Calculated properties

## TaMo2S6 [Cm, monoclinic]
r2SCAN+D3(BJ) results
electronic density of states near the Fermi level (within about 0.4 eV): 0.275 states/eV per atom

## SnGe2SiO8 [Cmmm], neutral O vacancy (next to 2 Ge and 1 Sn), 24-atom cell, from the pure elements
r²SCAN results
energy of formation: 4.42 eV

## TiNbGe (100) [I4/mmm, tetragonal], 11.2 Å thin film
HSE results
computed VBM–CBM gap: 0.00 eV

## GeI2 [P63mc, hexagonal], point defect Pb_{Ge}, substituted fraction x = 1/8
DFT-LDA results
computed largest spacing between adjacent energy levels near the Fermi level: 1.835 eV
computed energy separation between the highest filled and lowest empty states: 1.835 eV
measured: undoped GeI2 (P-3m1): band gap 2.59 eV (optical measurement)

## Ag5InF8 [I-4, tetragonal], point defect V_{Ag}^0 (4-fold site), supercell size: 28 atoms
r²SCAN results
mean outward relaxation of the nearest neighbours around the defect: 0.013 Å
maximum atomic displacement in the host lattice: 0.375 Å

## Ta2Nb6AsP7 [Amm2, orthorhombic], point defect W_{Nb} (site 4 of 4), substituted fraction x = 1/12
DFT-LDA results
computed energy separation between the highest filled and lowest empty states: 0.000 eV

## FeCo5Ni2 (100) [I4/mmm, tetragonal], 6.9 Å thin film
r²SCAN results
electronic density of states near the Fermi level (within about 0.2 eV): 0.883 states/eV per atom
spin polarization around the Fermi energy: -69.25 %
largest on-site spin moment: 3.188 μB

## TiCoGe2 (100) [P4/nmm, tetragonal], 7.4 Å thin film
r²SCAN results
electronic density of states near the Fermi level (within about 0.2 eV): 0.571 states/eV per atom

## YCuP, (11-20)-oriented slab, ca. 8 Å thick, in the ordered crystal's own setting, outermost Cu sites occupied by Au
HISS results
computed VBM–CBM gap: 0.00 eV

## Mn7Fe9 [Pm-3m], Mo substituting for Fe (next to 8 Fe), 1 in 18
GGA-PBEsol results
a-axis lattice constant: 5.576 Å
mean dopant-site bond length (CN = 8): 2.458 Å
volume change per atom: 1.457 %

## Ta5Mn4Fe [P4/mmm, tetragonal]
r²SCAN results
net magnetization: 0.07 μB per atom

## ZrTeS4 [P2/m, monoclinic], two-dimensional crystal, thickness of 2 layers
HISS+SOC results
remark: doubtful: the k-points may have missed a band edge, or a crossing of bands
computed smallest direct gap: 1.870 eV

## YIr2O6 (11-20) [P-31m, trigonal], 5.2 Å thin film
HSE results
remark: not the ground state
ionization potential: 6.11 eV

## AgP2F12, two-dimensional crystal
HSE results
electron work function: 10.35 eV

## BiSO [I4/mmm, tetragonal], point defect V_{Bi}^0, supercell size: 30 atoms
rMS-RPBEl results
remark: doubtful
total magnetic moment per cell: 0.003 μB
largest on-site spin moment: 0.000 μB

## A15 Nb3Ge [Pm-3n], Na substituting for Ge, 1 in 8
PET-OMat-S (machine-learned potential) results
energy of substitution: 4.95 eV